{"formula": "hexagonal close-packed Ir", "xc": "WC", "remark": "doubtful", "average electron speed at the Fermi level [10⁵ m/s]": 5.273}
{"formula": "Ti3Ge", "sg": "Pm-3m", "xc": "HSE06", "remark": "doubtful", "average electron speed at the Fermi level [10⁵ m/s]": 2.931}
{"formula": "La2RuPd", "sg": "P4/mmm", "xc": "PBEsol", "remark": "doubtful", "average electron speed at the Fermi level [10⁵ m/s]": 3.933}
{"formula": "L12 Pt3Ag", "xc": "r2SCAN", "remark": "doubtful", "average electron speed at the Fermi level [10⁵ m/s]": 4.140}
{"formula": "AuPbAs", "sg": "P3m1", "case": "keeping the AuSbAs lattice", "xc": "PBEsol", "remark": "doubtful", "average electron speed at the Fermi level [10⁵ m/s]": 9.845}
{"formula": "Ru2RhNi", "sg": "P2/m", "xc": "optB86b-vdW", "average electron speed at the Fermi level [10⁵ m/s]": 3.462}
{"formula": "RhCu3", "sg": "Pmm2", "xc": "HSE06", "remark": "doubtful", "average electron speed at the Fermi level [10⁵ m/s]": 4.665}
{"formula": "Ag3Sn", "sg": "Pmm2", "xc": "r2SCAN", "remark": "doubtful", "average electron speed at the Fermi level [10⁵ m/s]": 10.23}
{"formula": "Sc2TeS", "sg": "R3m", "case": "biaxial ε_∥ = +2%, (11-20) plane", "xc": "r2SCAN+SOC", "average electron speed at the Fermi level [10⁵ m/s]": 2.653, "E_strain [meV atom⁻¹]": 9.264, "average of the two in-plane principal stresses (tension taken as positive) [GPa]": 3.414}
{"formula": "vulcanite CuTe", "sg": "Pmmn", "xc": "optB88-vdW", "average electron speed at the Fermi level [10⁵ m/s]": 6.298}
{"formula": "ZnAgAl2", "sg": "P4/mmm", "xc": "HSE06", "remark": "doubtful", "average electron speed at the Fermi level [10⁵ m/s]": 11.59}
{"formula": "MoNb", "sg": "Fd-3m", "case": "keeping the TaNb lattice", "xc": "TM", "remark": "doubtful", "average electron speed at the Fermi level [10⁵ m/s]": 6.108}
{"formula": "HfIrRh2", "sg": "P4/mmm", "xc": "LDA", "average electron speed at the Fermi level [10⁵ m/s]": 4.402}
{"formula": "ZnNbPt2", "sg": "P4/mmm", "xc": "r2SCAN", "remark": "doubtful", "average electron speed at the Fermi level [10⁵ m/s]": 6.308}
{"formula": "Pt2AuAl", "sg": "P4/mmm", "case": "keeping the Pt2CuAl lattice", "xc": "r2SCAN+rVV10", "remark": "doubtful", "average electron speed at the Fermi level [10⁵ m/s]": 3.940}
{"formula": "Sr2PtZn", "sg": "P4/mmm", "xc": "HSE06", "remark": "doubtful", "average electron speed at the Fermi level [10⁵ m/s]": 5.897}
{"formula": "AuSn2In", "sg": "I-4m2", "case": "keeping the AuAg2In lattice", "xc": "PBEsol", "remark": "doubtful", "average electron speed at the Fermi level [10⁵ m/s]": 12.80}
{"formula": "TaW2Ru", "sg": "F-43m", "xc": "LAK", "remark": "doubtful", "average electron speed at the Fermi level [10⁵ m/s]": 4.219}
{"formula": "Hf2MnIr", "sg": "Fm-3m", "xc": "r2SCAN", "remark": "doubtful", "average electron speed at the Fermi level [10⁵ m/s]": 4.126}
{"formula": "V", "sg": "Im-3m", "case": "-0.75% uniaxial strain along [111]", "xc": "r2SCAN", "average electron speed at the Fermi level [10⁵ m/s]": 4.119, "direction-averaged Drude plasma frequency [eV]": 8.220, "free-carrier plasma energy in the ab plane [eV]": 8.220, "c-axis Drude plasma frequency [eV]": 8.220, "product of resistivity and electron mean free path, averaged over directions [10⁻¹⁶ Ω m²]": 3.518, "(ρλ)_ab [10⁻¹⁶ Ω m²]": 3.511, "experimental value": "unstrained V (Im-3m): plasma energy 5.16 eV (Drude fit by eye to infrared optical constants), plasma energy 4.9 eV (295 K, Drude fit)"}
{"formula": "Pd3Ag", "sg": "Pm-3m", "case": "-2.25% biaxial strain in the (001) plane", "xc": "HSE06", "remark": "doubtful", "average electron speed at the Fermi level [10⁵ m/s]": 3.954, "E_strain [meV atom⁻¹]": 6.438}
{"formula": "InGa2Zn", "sg": "P4/mmm", "case": "keeping the InGa2Sn lattice", "xc": "HSE06", "remark": "doubtful", "average electron speed at the Fermi level [10⁵ m/s]": 11.50}
{"formula": "ScRhAu2", "sg": "P4/mmm", "xc": "LDA", "remark": "doubtful", "average electron speed at the Fermi level [10⁵ m/s]": 4.039}
{"formula": "Ti2C", "sg": "P-3m1", "xc": "r2SCAN", "remark": "doubtful", "average electron speed at the Fermi level [10⁵ m/s]": 2.681}
{"formula": "NiAs-type TiSe", "case": "biaxial ε_∥ = +2%, (11-20) plane", "xc": "rVV10", "remark": "doubtful", "average electron speed at the Fermi level [10⁵ m/s]": 2.238}
{"formula": "Cu3Au-type CrPt3", "case": "biaxial ε_∥ = -1.5%, (001) plane", "xc": "WC", "remark": "doubtful", "average electron speed at the Fermi level [10⁵ m/s]": 2.917}
{"formula": "AgLa2Y", "sg": "I-4m2", "case": "on the lattice of MgLa2Y", "xc": "PBEsol", "average electron speed at the Fermi level [10⁵ m/s]": 2.539, "direction-averaged Drude plasma frequency [eV]": 3.372, "free-carrier plasma energy in the ab plane [eV]": 3.347, "c-axis Drude plasma frequency [eV]": 3.421, "product of resistivity and electron mean free path, averaged over directions [10⁻¹⁶ Ω m²]": 12.31, "(ρλ)_ab [10⁻¹⁶ Ω m²]": 12.49}
{"formula": "LuSi", "sg": "Cmcm", "xc": "HSE06", "remark": "doubtful", "average electron speed at the Fermi level [10⁵ m/s]": 6.311}
{"formula": "W3Ti", "sg": "Fm-3m", "case": "keeping the W3Mo lattice", "xc": "HISS", "average electron speed at the Fermi level [10⁵ m/s]": 6.821}
{"formula": "IrPt2Pd", "sg": "P4/mmm", "case": "on the lattice of CoPt2Pd", "xc": "r2SCAN-L", "average electron speed at the Fermi level [10⁵ m/s]": 2.937}
{"formula": "SrPtZn", "sg": "P-6m2", "xc": "r2SCAN+SOC", "remark": "doubtful", "average electron speed at the Fermi level [10⁵ m/s]": 6.308}
{"formula": "TiAu2Al", "sg": "Fm-3m", "xc": "PBEsol", "average electron speed at the Fermi level [10⁵ m/s]": 4.245, "shear modulus (VRH average) [GPa]": 30.10, "modulus of elasticity (Hill average) [GPa]": 84.89, "c11 [GPa]": 167.2, "c12 [GPa]": 152.3, "c44 [GPa]": 68.82}